Calculated properties

Calculations on a Cr atom occupying a vanadium lattice site (site 3 of 3) in V$_{5}$S$_{8}$ (C2/m, monoclinic) (1 of 10 replaced) with GGA-PBEsol yield a cell length a of 11.14 Å, a lattice parameter b of 6.519 Å, a lattice constant c of 7.740 Å, a mean distance between the dopant and its 6 nearest neighbours of 2.341 Å and a relative change in mean atomic volume of -0.130 %. Calculations on a Cd atom occupying an In lattice site (site 1 of 2) in Ga$_{2}$In$_{2}$SeTe$_{3}$ (P3m1, trigonal) (1 of 8 replaced) with r2SCAN+D3(BJ) yield a cell length a of 4.121 Å, a lattice constant c of 17.04 Å, a mean distance between the dopant and its 4 nearest neighbours of 2.734 Å and a relative change in mean atomic volume of -1.245 %. Calculations on a Sn atom occupying a Si lattice site (6-fold site) in HfGe$_{2}$Si$_{3}$N$_{8}$ (C2/m, monoclinic) (1 of 6 replaced) with r²SCAN yield a cell length a of 10.10 Å, a lattice parameter b of 5.841 Å, a lattice constant c of 5.847 Å, a mean distance between the dopant and its 6 nearest neighbours of 2.126 Å and a relative change in mean atomic volume of 3.892 %. Calculations on Al$_{2}$WTi$_{3}$C$_{2}$ (P3m1, trigonal) with r²SCAN yield a cell length a of 3.028 Å and a lattice constant c of 13.65 Å. With GGA-PBEsol, we obtain for SnSrS$_{2}$ (P2$_{1}$/m, monoclinic) a cell length a of 4.202 Å, a lattice parameter b of 4.143 Å, a lattice constant c of 11.77 Å, a mass density of 4.385 g/cc, a mean NN distance of 2.831 Å and a lattice angle β of the conventional cell of 90.63 deg. With r²SCAN, we obtain for a Hg atom occupying a Cd lattice site in Zn$_{2}$CdTe$_{3}$ (Cc, monoclinic) (1 of 6 replaced) a cell length a of 7.660 Å, a lattice parameter b of 13.30 Å, a lattice constant c of 7.644 Å, a mean distance between the dopant and its 4 nearest neighbours of 2.833 Å and a relative change in mean atomic volume of 0.024 %. Calculations on Hg$_{4}$CdTe$_{5}$ (I$\bar{4}$m2, tetragonal) with GGA-PBEsol yield a cell length a of 4.624 Å and a lattice constant c of 32.33 Å. In the lab, TeO2 (P212121) shows a = 4.343 Å (single crystal, 296 K, single-crystal X-ray diffraction, on the paper's own axes). With HSE, we obtain for γ-TeO$_{2}$ (P2$_{1}$2$_{1}$2$_{1}$, orthorhombic) a cell length a of 4.467 Å, a lattice parameter b of 4.911 Å and a lattice constant c of 8.879 Å. With r²SCAN, we obtain for an Au atom occupying a Zn lattice site in Sn$_{2}$ZnBa (C2/c, monoclinic) (1 of 8 replaced) a cell length a of 5.010 Å, a lattice parameter b of 19.49 Å, a lattice constant c of 4.776 Å, a mean distance between the dopant and its 5 nearest neighbours of 2.800 Å and a relative change in mean atomic volume of 0.054 %. Calculations on Ga$_{5}$PAs$_{2}$Sb$_{2}$ (I$\bar{4}$m2, tetragonal) with r²SCAN yield a cell length a of 4.111 Å and a lattice constant c of 29.04 Å. Calculations on an Au atom occupying a Hg lattice site (site 1 of 2) in HgAgSBr (Pmma, orthorhombic) (x_Au = 25%) with r²SCAN yield a cell length a of 10.83 Å, a lattice parameter b of 4.444 Å, a lattice constant c of 8.730 Å, a mean distance between the dopant and its 2 nearest neighbours of 2.310 Å and a relative change in mean atomic volume of -3.416 %. With r²SCAN, we obtain for Ni$_{3}$PtSi$_{2}$ (P4mm, tetragonal) a cell length a of 3.484 Å and a lattice constant c of 5.935 Å.